According to r²SCAN+rVV10, La6InTe5 (C2/m) (remark: metallic, and in good metals electrons carry most of the heat) has a B/G of 1.97, a v$_l$ of 3.83 km/s, a transverse speed of sound of 2.11 km/s, a mean sound speed of 2.35 km/s, a Debye temperature (Θ$_D$) of 215 K and a κ$_{ph}$,min of 0.43 W/m-K. At the DFT (r2SCAN) level, orthorhombic silver chromate shows a B/G of 6.08, a v$_l$ of 3.73 km/s, a transverse speed of sound of 1.37 km/s, a mean sound speed of 1.56 km/s, a Debye temperature (Θ$_D$) of 194 K and a κ$_{ph}$,min of 0.63 W/m-K. According to DFT (r2SCAN), InYSi (Cmcm, orthorhombic) (remark: metallic, and in good metals electrons carry most of the heat) has a B/G of 3.10, a v$_l$ of 4.24 km/s, a transverse speed of sound of 2.01 km/s, a mean sound speed of 2.26 km/s, a Debye temperature (Θ$_D$) of 238 K and a κ$_{ph}$,min of 0.57 W/m-K. At the DFT (r2SCAN) level, SnIrRhHf (I-4m2, tetragonal) (remark: metallic, and in good metals electrons carry most of the heat) shows a B/G of 2.55, a v$_l$ of 4.68 km/s, a transverse speed of sound of 2.38 km/s, a mean sound speed of 2.66 km/s, a Debye temperature (Θ$_D$) of 310 K and a κ$_{ph}$,min of 0.80 W/m-K. At the DFT (r2SCAN) level, Al$_8$ZnNi$_6$ (R-3, rhombohedral) (remark: metallic, and in good metals electrons carry most of the heat) shows a B/G of 1.56, a v$_l$ of 7.17 km/s, a transverse speed of sound of 4.21 km/s, a mean sound speed of 4.67 km/s, a Debye temperature (Θ$_D$) of 584 K and a κ$_{ph}$,min of 1.5 W/m-K. According to DFT (r2SCAN), rock-salt yttrium nitride has a B/G of 1.32, a v$_l$ of 7.65 km/s, a transverse speed of sound of 4.70 km/s, a mean sound speed of 5.19 km/s, a Debye temperature (Θ$_D$) of 631 K and a κ$_{ph}$,min of 1.6 W/m-K. According to DFT (r2SCAN), PdAgP$_2$O$_7$ (C2, monoclinic) has a B/G of 2.77, a v$_l$ of 5.92 km/s, a transverse speed of sound of 2.92 km/s, a mean sound speed of 3.28 km/s, a Debye temperature (Θ$_D$) of 426 K and a κ$_{ph}$,min of 1.2 W/m-K. According to DFT (r2SCAN), BiAu$_4$Pd$_3$ (I4/mmm, tetragonal) (remark: metallic, and in good metals electrons carry most of the heat) has a B/G of 6.63, a v$_l$ of 3.28 km/s, a transverse speed of sound of 1.16 km/s, a mean sound speed of 1.32 km/s, a Debye temperature (Θ$_D$) of 151 K and a κ$_{ph}$,min of 0.46 W/m-K. According to DFT (r2SCAN), B2 AgGd (remark: metallic, and in good metals electrons carry most of the heat) has a B/G of 2.43, a v$_l$ of 3.43 km/s, a transverse speed of sound of 1.77 km/s, a mean sound speed of 1.98 km/s, a Debye temperature (Θ$_D$) of 203 K and a κ$_{ph}$,min of 0.46 W/m-K. According to DFT (r2SCAN), SnHfF$_6$ (Fm-3m, cubic) has a B/G of 3.85, a v$_l$ of 4.29 km/s, a transverse speed of sound of 1.88 km/s, a mean sound speed of 2.13 km/s, a Debye temperature (Θ$_D$) of 228 K and a κ$_{ph}$,min of 0.58 W/m-K. At the r²SCAN+rVV10 level, Ba4AsS2 (Cmcm) shows a B/G of 1.90, a v$_l$ of 3.61 km/s, a transverse speed of sound of 2.01 km/s, a mean sound speed of 2.23 km/s, a Debye temperature (Θ$_D$) of 201 K and a κ$_{ph}$,min of 0.39 W/m-K. At the DFT (r2SCAN) level, Ca10(PO4)6Se (P-3) shows a B/G of 1.96, a v$_l$ of 6.76 km/s, a transverse speed of sound of 3.72 km/s, a mean sound speed of 4.15 km/s, a Debye temperature (Θ$_D$) of 525 K and a κ$_{ph}$,min of 1.4 W/m-K. At the DFT (r2SCAN) level, Mo$_2$RuSe$_4$ (P-1, triclinic) shows a B/G of 1.53, a v$_l$ of 3.67 km/s, a transverse speed of sound of 2.17 km/s, a mean sound speed of 2.40 km/s, a Debye temperature (Θ$_D$) of 256 K and a κ$_{ph}$,min of 0.57 W/m-K. According to DFT (r2SCAN), LaGeSi (I-4m2, tetragonal) (remark: metallic, and in good metals electrons carry most of the heat) has a B/G of 4.36, a v$_l$ of 4.05 km/s, a transverse speed of sound of 1.70 km/s, a mean sound speed of 1.92 km/s, a Debye temperature (Θ$_D$) of 201 K and a κ$_{ph}$,min of 0.51 W/m-K. At the DFT (r2SCAN) level, PtIrNi (P4mm, tetragonal) (remark: metallic, and in good metals electrons carry most of the heat) shows a B/G of 2.01, a v$_l$ of 4.92 km/s, a transverse speed of sound of 2.69 km/s, a mean sound speed of 3.00 km/s, a Debye temperature (Θ$_D$) of 376 K and a κ$_{ph}$,min of 1.0 W/m-K. According to r²SCAN+rVV10, SbAsTe$_3$ (Pnma, orthorhombic) has a B/G of 1.76, a v$_l$ of 2.70 km/s, a transverse speed of sound of 1.53 km/s, a mean sound speed of 1.71 km/s, a Debye temperature (Θ$_D$) of 161 K and a κ$_{ph}$,min of 0.32 W/m-K. At the DFT (r2SCAN) level, Zn$_8$Pt$_2$Pd (Immm, orthorhombic) (remark: metallic, and in good metals electrons carry most of the heat) shows a B/G of 4.08, a v$_l$ of 4.06 km/s, a transverse speed of sound of 1.75 km/s, a mean sound speed of 1.97 km/s, a Debye temperature (Θ$_D$) of 240 K and a κ$_{ph}$,min of 0.70 W/m-K. At the DFT (r2SCAN) level, GaSc$_4$N$_2$S (P-6m2, hexagonal) (remark: metallic, and in good metals electrons carry most of the heat) shows a B/G of 1.41, a v$_l$ of 7.71 km/s, a transverse speed of sound of 4.65 km/s, a mean sound speed of 5.14 km/s, a Debye temperature (Θ$_D$) of 620 K and a κ$_{ph}$,min of 1.5 W/m-K. At the r²SCAN+rVV10 level, GdK$_3$Br$_3$Cl$_3$ (R3, rhombohedral) shows a B/G of 3.08, a v$_l$ of 2.80 km/s, a transverse speed of sound of 1.33 km/s, a mean sound speed of 1.50 km/s, a Debye temperature (Θ$_D$) of 137 K and a κ$_{ph}$,min of 0.29 W/m-K. According to r²SCAN+rVV10, lead telluride (P6$_3$/mmc, hexagonal) has a B/G of 2.31, a v$_l$ of 2.88 km/s, a transverse speed of sound of 1.51 km/s, a mean sound speed of 1.69 km/s, a Debye temperature (Θ$_D$) of 155 K and a κ$_{ph}$,min of 0.31 W/m-K. In experiments on PbTe (Fm-3m), the mean speed of sound is 1.814 km/s (polycrystal, 295 K, ultrasonic pulse-echo). In experiments on PbTe (cubic, Fm-3m), the Debye temperature is 125 K (single crystal). In experiments on PbTe (rock-salt, Fm-3m), the longitudinal speed of sound is 2910 m/s (ultrasonic) and the transverse speed of sound is 1610 m/s, or 1.61 km/s (ultrasonic). At the DFT (r2SCAN) level, HgZnS$_4$C$_4$N$_4$ (I-4, tetragonal) shows a B/G of 2.00, a v$_l$ of 2.24 km/s, a transverse speed of sound of 1.23 km/s, a mean sound speed of 1.37 km/s, a Debye temperature (Θ$_D$) of 149 K and a κ$_{ph}$,min of 0.35 W/m-K. At the DFT (r2SCAN) level, Sn$_4$In$_3$Mg$_2$ (C2/m, monoclinic) (remark: metallic, and in good metals electrons carry most of the heat) shows a B/G of 2.84, a v$_l$ of 2.80 km/s, a transverse speed of sound of 1.37 km/s, a mean sound speed of 1.54 km/s, a Debye temperature (Θ$_D$) of 153 K and a κ$_{ph}$,min of 0.35 W/m-K. At the r²SCAN+rVV10 level, BiSn$_4$Sb (Pmmm, orthorhombic) (remark: metallic, and in good metals electrons carry most of the heat) shows a B/G of 2.51, a v$_l$ of 3.30 km/s, a transverse speed of sound of 1.68 km/s, a mean sound speed of 1.89 km/s, a Debye temperature (Θ$_D$) of 184 K and a κ$_{ph}$,min of 0.40 W/m-K. At the r²SCAN+U level, VZr$_2$NaF$_{11}$ (C2/m, monoclinic) shows a B/G of 2.46, a v$_l$ of 5.49 km/s, a transverse speed of sound of 2.82 km/s, a mean sound speed of 3.16 km/s, a Debye temperature (Θ$_D$) of 386 K and a κ$_{ph}$,min of 1.0 W/m-K. At the DFT (r2SCAN) level, K3YF6 (P21/c) shows a B/G of 2.46, a v$_l$ of 4.30 km/s, a transverse speed of sound of 2.21 km/s, a mean sound speed of 2.47 km/s, a Debye temperature (Θ$_D$) of 279 K and a κ$_{ph}$,min of 0.69 W/m-K. According to DFT (r2SCAN), Sr$_3$LaC$_2$N$_4$F$_5$ (Cm, monoclinic) has a B/G of 2.65, a v$_l$ of 5.29 km/s, a transverse speed of sound of 2.65 km/s, a mean sound speed of 2.98 km/s, a Debye temperature (Θ$_D$) of 364 K and a κ$_{ph}$,min of 1.0 W/m-K. At the DFT (r2SCAN) level, Rb$_2$MgC$_2$O$_6$ (R-3m, rhombohedral) shows a B/G of 2.21, a v$_l$ of 4.95 km/s, a transverse speed of sound of 2.63 km/s, a mean sound speed of 2.94 km/s, a Debye temperature (Θ$_D$) of 371 K and a κ$_{ph}$,min of 1.0 W/m-K. At the DFT (r2SCAN) level, Ni$_9$FeMn$_2$ (P4/mmm, tetragonal) (remark: metallic, and in good metals electrons carry most of the heat) shows a B/G of 1.90, a v$_l$ of 6.22 km/s, a transverse speed of sound of 3.46 km/s, a mean sound speed of 3.85 km/s, a Debye temperature (Θ$_D$) of 515 K and a κ$_{ph}$,min of 1.5 W/m-K. At the DFT (r2SCAN) level, Y$_3$Si$_3$O$_{10}$F (P2$_1$/c, monoclinic) shows a B/G of 2.15, a v$_l$ of 7.10 km/s, a transverse speed of sound of 3.81 km/s, a mean sound speed of 4.25 km/s, a Debye temperature (Θ$_D$) of 547 K and a κ$_{ph}$,min of 1.5 W/m-K. According to DFT (r2SCAN), La$_4$O$_4$SeS$_2$ (Amm2, orthorhombic) has a B/G of 2.38, a v$_l$ of 4.83 km/s, a transverse speed of sound of 2.51 km/s, a mean sound speed of 2.80 km/s, a Debye temperature (Θ$_D$) of 305 K and a κ$_{ph}$,min of 0.73 W/m-K. According to DFT (r2SCAN), Mo$_4$W$_3$V$_4$ (C2/m, monoclinic) (remark: metallic, and in good metals electrons carry most of the heat) has a B/G of 2.64, a v$_l$ of 5.80 km/s, a transverse speed of sound of 2.91 km/s, a mean sound speed of 3.26 km/s, a Debye temperature (Θ$_D$) of 395 K and a κ$_{ph}$,min of 1.1 W/m-K. According to DFT (r2SCAN), Pd$_4$La$_3$Ca$_3$ (Amm2, orthorhombic) (remark: metallic, and in good metals electrons carry most of the heat) has a B/G of 3.14, a v$_l$ of 3.52 km/s, a transverse speed of sound of 1.66 km/s, a mean sound speed of 1.87 km/s, a Debye temperature (Θ$_D$) of 186 K and a κ$_{ph}$,min of 0.43 W/m-K.